DFT results

Crystal  Symmetry  System  Method  Remark  Result  lab value
Mg2AlNb6C3  Cm  -  r2SCAN+SOC  -  mean density of states in a window of roughly ±0.4 eV centred on EF 0.421 states/eV per atom; alloy formation enthalpy from the R3m parent compounds MgNb2C and AlNb2C 0.841 meV per atom  -
ScHfTaO6  P4_2nm  (100)-oriented surface, 4.8 Å slab  HSE06  -  EA 3.2 eV  -
Ni3AsS  -  (010) film, about 13 Å thick (on the ordered crystal's own axes), with Te for the outermost S  HSE06  -  mean density of states in a window of roughly ±0.2 eV centred on EF 0.451 states/eV per atom  -
Zr4TiZn  P4/mmm  (101)-oriented surface, 9.0 Å slab  GAM  -  mean density of states in a window of roughly ±0.2 eV centred on EF 1.490 states/eV per atom  -
Ca2Pd3  Cmce  (110)-oriented surface, 4.7 Å slab  PBEsol  -  specific surface energy 1.3 J m⁻²  -
Na2LiTlCl6  R3  point defect Va_Na^{×} (site 1 of 2), 40-atom host supercell  HSE06  doubtful: the cell's symmetry or starting geometry may have kept it from a lower structure  computed HOMO-LUMO gap 0.000 eV; maximum site-projected spin moment 0.190 μ_B  -
IrPd5  P-6m2  -  PET-MAD-S 1.6 (machine-learned potential)  -  bulk modulus 191 GPa  -
SnS (tin monosulfide)  I4/m  (100)-oriented surface, 11.1 Å slab  HSE06  -  computed min. direct gap 2.215 eV  bulk SnS (alpha-SnS, orthorhombic Pnma): smallest direct gap = 1.3 eV (single crystal, 300 K, spectroscopic ellipsometry)
ZrCuGe  Pnma  point defect Hf_Zr, 1/8 substitution  r2SCAN  -  mean density of states in a window of roughly ±0.4 eV centred on EF 0.403 states/eV per atom  -
NbMo3N4  P3m1  W substituting for Nb (site 1 of 2), 25% W  OFR2  -  mean density of states in a window of roughly ±0.4 eV centred on EF 0.373 states/eV per atom  -
HfZrSSe3  P-3m1  -  r2SCAN+D3(BJ)  -  a-axis length 3.742 Å; c-axis lattice parameter 24.42 Å  -
Cs2Ag2CrTe4  C2/m  -  HSE12s  -  V/N 33 Å³ per atom  -
Ca2NbNi3As4  C222  point defect La_Ca, 1/6 substitution  PBEsol  -  substitution energy E_sub -0.7 eV  -
Zr5Ge3  Fmmm  point defect Si_Ge (9-fold site), 1/12 substitution  r2SCAN  -  a-axis length 10.03 Å; lattice parameter b 10.03 Å; c-axis lattice parameter 12.54 Å; doped-site bond distance d_avg, averaged over the 9 nearest neighbours 2.763 Å; relative change in volume per atom -0.291 %  -
LaRhGa  P4/nmm  (100) surface, 6.4 Å film  PBEsol  -  mean density of states in a window of roughly ±0.2 eV centred on EF 0.724 states/eV per atom  -
Ir3Co  I4/mmm  (100)-oriented surface, 7.5 Å slab  r2SCAN  -  mean density of states in a window of roughly ±0.2 eV centred on EF 1.042 states/eV per atom; spin polarization near the Fermi level -15.87 %; maximum site-projected spin moment 2.176 μ_B  -
Hf3Cr2Mn7  C2/m  -  PBEsol  -  a-axis length 8.386 Å; lattice parameter b 4.842 Å; c-axis lattice parameter 8.245 Å  -
Hf5Si4  P6_3/mcm  point defect As_Si (8-fold site), dopant: As, 6.25%  HSE06  -  mean density of states in a window of roughly ±0.4 eV centred on EF 0.307 states/eV per atom  -
SrSO3  P21/m  (010) surface, 5.3 Å film  MACE-MPA-0+D3(BJ) (machine-learned potential)  -  specific surface energy 0.7 J m⁻²  -
Sr2CdO3  P-3m1  (10-10)-oriented surface, 6.1 Å slab  r2SCAN  doubtful: the cells may differ in a second way, such as a distortion that only some of them made, so their differences needn't come from the stated change  computed min. direct gap 2.027 eV  -
VIr6Rh  P4/mmm  point defect Nb_V, 1/4 substitution  r2SCAN+SOC  -  mean density of states in a window of roughly ±0.4 eV centred on EF 0.879 states/eV per atom  -
Co3TlInO8  Cm  -  PET-OMat-S (machine-learned potential)  -  V/N 11 Å³ per atom  -
Ba2TiSe4  I4/mmm  (100)-oriented surface, 12.3 Å slab  HSE06  doubtful: the cell's symmetry or starting geometry may have kept it from a lower structure  EA 4.2 eV  -
Sc4Pb3Ge5  Cm  -  PET-MAD-S 1.6 (machine-learned potential)  -  frequency of the highest optical mode at Γ in the computed cell 229.9 1/cm; alloy formation enthalpy from the Cmcm parent compounds ScGe2 and ScPb2 115.0 meV per atom  -
InSbS2  Cm  -  r2SCAN+rVV10  -  a-axis length 6.755 Å; lattice parameter b 3.900 Å; c-axis lattice parameter 8.094 Å; density 4.876 g cm⁻³; average nearest-neighbor distance ⟨dNN⟩ 2.772 Å; average distance between Sb and its 6 nearest neighbours 2.769 Å  -
Hf3Ti2Se9Te  P3m1  point defect Nb_Hf (site 1 of 3), 1/9 substitution  HSE06+D3(BJ)  doubtful: it includes the strain energy of another functional's geometry  substitution energy E_sub 2.3 eV  -
Ca3AsClBr2  P4/mmm  neutral As-on-Cl antisite, 28-atom cell  PBEsol  doubtful: the moment doesn't fit the electron count, so bands are partly filled on this k-mesh  M_tot per cell 1.852 μ_B; maximum site-projected spin moment 0.862 μ_B  -
ordered Cd0.125Zn0.875S  Pm  point defect P_S (site 6 of 8), 1/16 substitution  r2SCAN  -  a-axis length 6.627 Å; lattice parameter b 3.845 Å; c-axis lattice parameter 12.72 Å; doped-site bond distance d_avg, averaged over the 4 nearest neighbours 2.356 Å; relative change in volume per atom -0.009 %  -
Pb5SnS6  C2/m  -  HSE06  -  computed min. direct gap 0.608 eV  -
Rh2ZnGe  P4/mmm  (110)-oriented surface, 4.2 Å slab  LDA  doubtful: it includes the strain energy of another functional's geometry  specific surface energy 1.8 J m⁻²  -
Ca2RhIn3  P6_3/mmc  (10-10)-oriented surface, 15.3 Å slab  PBEsol  -  mean density of states in a window of roughly ±0.2 eV centred on EF 0.586 states/eV per atom  -
NbSi2C3  Cm  -  r2SCAN  -  a-axis length 5.515 Å; lattice parameter b 9.758 Å; c-axis lattice parameter 3.128 Å  -